rhombohedral AuNiO$_2$ (R$\bar{3}$m) was studied in HISS (remark: doubtful: the cell isn't fully relaxed), where its total magnetic moment per atom equals 0.40 μB per atom.

Within r2SCAN+D3(BJ)-ATM+SOC, tetragonal Ti$_4$IrRh (P4/mmm) is found to have a V/N of 15.1 Å3/atom.

CaCr2As2 (P-3m1) was studied in SCAN (remark: not the ground state), where its DOS near E$_F$ (about ±0.2 eV) equals 0.254 states/eV per atom, its spin polarization around the Fermi energy equals 99.86 % and its largest local spin magnetic moment μ$_{spin}$ equals 3.873 Bohr magnetons.

Within mBEEF, tetragonal CZTSe (P$\bar{4}$2m) (remark: doubtful: it includes the strain energy of another functional's geometry) is found to have an enthalpy of formation of -0.39 eV atom⁻¹. In the lab, Cu2ZnSnSe4 (I-4) shows a formation enthalpy of -392 kJ/mol (calorimetry of direct synthesis from the elements).

tetragonal BaAgGaSn$_2$ (I4mm) was studied in DFT-r2SCAN, where its ρ × λ parallel to the c axis equals 33.30 10⁻¹⁶ Ω m².

Within DFT-PBEsol, monoclinic CaTiF$_5$ (C2/c) is found to have an enthalpy of formation of -3.58 eV atom⁻¹.

Zn3S2Se (P-4m2) was studied in DFT-r2SCAN (remark: without LO-TO splitting), where its maximum zone-center phonon frequency (no LO-TO splitting) equals 329 cm⁻¹.

Within DFT-HSE06, monoclinic RbSnH$_2$ (C2) is found to have a theoretical band-gap energy of 2.41 eV.

Within PET-OMAD-S (machine-learned potential), tetragonal MoRh$_6$Ga (P4/mmm) is found to have a V/N of 13.7 Å3/atom.

monoclinic ordered Sc$_{0.375}$In$_{0.375}$Ga$_{0.25}$N (P2/m) (-1.2% (010) biaxial strain) was studied in DFT-r2SCAN, where its V/N equals 11.2 Å3/atom.

Within HSE06+D3(BJ), Hf2ZrSSe5 (P3m1) is found to have an enthalpy of formation of -1.60 eV atom⁻¹.

Within GW (G₀W₀@r2SCAN), monoclinic K$_2$YBiS$_4$ (P2/m) (uniaxially strained by +2.25% along [100]) is found to have a theoretical band-gap energy of 3.29 eV.